Computed values

Experimentally, BaFI (P4/nmm) at ambient pressure has a volume of 28.74 Å³/atom (diffraction). We ran PBE on BaFI (space group F-43m) (at 4 GPa) and found that its average volume per atom is 32.9 Å³/atom. When PbZnTe2 (space group #166) is calculated with r2SCAN, the average volume per atom is 28.8 Å³/atom.